First-principles data

[PBEsol] BaSnHf2O6 [Pmm2], -0.8% biaxial strain in the (001) plane: mean electron effective mass = 0.90 electron masses
[rVV10] SnGe4SeTe4 [R3m], +1.2% biaxial strain in the (0001) plane (remark: doubtful): hole mass (harmonic mean over directions) = 0.264 m_e
[PBE+D3(BJ)] trigonal ReMoS3Se [P3m1]: formation energy = -0.61 eV per atom
[LDA] SnGeSeTe [P4mm]: formation energy = -0.20 eV per atom
[LDA] tetragonal PbCa2P2 [P-4m2]: volume = 24.8 Å³ per atom
[PBE] Bi4Sb2S9, two-dimensional structure: mean electron effective mass = 0.16 electron masses
[rigid-ion Morse (force field)] BaSrSnTiO6 [Pmmm], +1.5% uniaxial strain along [001]: energy relative to the unstrained cell = 2.205 meV/atom, uniaxial stress, positive in tension = 3.576 GPa
[PBE] ZrTi7N4 [Amm2] (remark: without LO-TO splitting): highest zone-center phonon frequency = 618 cm⁻¹
[PBE] tetragonal Ni5Sc3B2 [P4/mbm]: formation energy = -0.51 eV per atom
[LDA] monoclinic ordered Ge0.25Si0.75O2 [C2], -3% uniaxial strain parallel to [001]: volume = 12.6 Å³ per atom
[PBEsol] tetragonal ordered Sn0.1Si0.4Ge0.5 [I-4], ε = +2% along [100], all other strain components zero (remark: doubtful): mean electron effective mass = 0.27 electron masses
[r2SCAN] Y3TlZnP4 [P-43m]: calculated smallest direct gap = 2.036 eV
[r2SCAN] cubic Mg3P2 (magnesium phosphide) [Pn-3m]: volume = 21.4 Å³ per atom [measured: volume = 20.75 Å³/atom (diffraction)]
[PBEsol] TaNbCN [R3m], -1% biaxial strain in the (10-10) plane: lattice constant c = 15.22 Å, density = 11.64 g/cm³, mean distance to the nearest neighbour = 2.168 Å, shortest distance from Nb to its first shell of neighbours = 2.157 Å, longest distance from Nb to its first shell of neighbours = 2.285 Å, strain normal to the (10-10) plane = 0.683 %
[PBEsol] orthorhombic YAlO3 (yttrium orthoaluminate) [Imma]: mean electron effective mass = 0.78 electron masses
[LDA] monoclinic ordered TiS1.75Te0.25 [Pm], -2% biaxial strain parallel to (001): calculated band gap = 0.00 eV